Calculated properties

At the r2SCAN+rVV10 level, the O$_{4}$TaTi (001) surface in P2$_{1}$/c, monoclinic (10.1 Å film) (remark: doubtful: it includes the strain energy of another functional's geometry) shows a surface energy of 1.59 J/m2.
According to r2SCAN+rVV10, the (110) surface of Cs2NaFeCl6 double perovskite in Fm-3m (14.5 Å film) has a computed band gap of 1.21 eV. In experiments on bulk Cs2NaFeCl6 (Fm-3m), the band gap is 2.07 eV.
At the GGA-PBEsol level, LaAg4Al2 in I4/mmm shows a lowest optical phonon at the zone centre (negative if imaginary) of 45.13 cm⁻¹.
At the PET-OMAD-S (machine-learned potential) level, the neutral Ge self-interstitial in Ge$_{2}$La$_{3}$Pt$_{4}$ in C2/m, monoclinic (27-atom cell, from the pure elements) shows a defect formation energy of 0.67 eV.